formula & space group & case & theory & remark & result & experimental value \\
\hline
manganese palladium antimonide MnPd2Sb & P4/mmm & FM state & rSCAN & - & DOS within ~0.4 eV of EF 0.474 states/eV per atom; spin polarisation near the Fermi level -7.90 %; maximum atom-resolved spin moment 4.208 μB & MnPd2Sb (Fm-3m): ordered moment = 4.4 μB (for Mn, magnetic and neutron diffraction study) \\
hafnium tantalum silicide HfTaSi4 & Pmma & - & DFT-PBE & - & DOS within ~0.4 eV of EF 0.378 states/eV per atom & - \\
cobalt nickel silicide Co3NiSi8 & Pm-3m & - & WC & - & DOS within ~0.4 eV of EF 0.304 states/eV per atom & - \\
titanium vanadium silicide Ti3V2Si3 & P6_3/mcm & (10-10) plane strained biaxially by +3%, remaining dimensions unchanged & DFT-r2SCAN & - & DOS within ~0.4 eV of EF 0.654 states/eV per atom; total energy per atom referenced to zero strain 28.52 meV per atom; mean in-plane stress (negative in compression) 10.28 GPa & - \\
barium magnesium boride BaMgB8 & Pmn2_1 & - & RPBE & doubtful & DOS within ~0.4 eV of EF 0.050 states/eV per atom & - \\
tantalum tungsten molybdenum silicide TaWMo2Si8 & Pmmm & -0.75% (100) biaxial strain & SCAN & - & DOS within ~0.4 eV of EF 0.201 states/eV per atom & - \\
intermetallic MnFePtCo & Pmmm & -0.5% (100) biaxial strain & DFT-PBE & - & DOS within ~0.4 eV of EF 1.198 states/eV per atom; maximum atom-resolved spin moment 2.980 μB; total energy per atom referenced to zero strain 0.544 meV per atom; mean in-plane stress (negative in compression) -1.216 GPa & - \\
ruthenium cobalt nickel silicide RuCo2NiSi8 & C2/m & - & DFT-PBE & doubtful: the average over energy may be far from the value at the Fermi level itself, and can even change the other way & DOS within ~0.4 eV of EF 0.373 states/eV per atom & - \\
TaMo3S7Te & Cm & (100) plane strained biaxially by -1.5%, remaining dimensions unchanged & r²SCAN+D3(BJ) & doubtful & DOS within ~0.4 eV of EF 0.251 states/eV per atom & - \\
intermetallic BaPb3 & R-3m & - & DFT-PBE & - & DOS within ~0.4 eV of EF 0.538 states/eV per atom & - \\
tantalum tin selenide TaSn3Se8 & P2/m & (010) plane strained biaxially by +1%, remaining dimensions unchanged & PBE+D3(BJ) & - & DOS within ~0.4 eV of EF 0.240 states/eV per atom; total energy per atom referenced to zero strain 1.322 meV per atom; mean in-plane stress (negative in compression) 0.831 GPa & - \\
Ge3Si5C5Sn3 & P3m1 & - & vdW-DF & - & DOS within ~0.4 eV of EF 0.147 states/eV per atom & - \\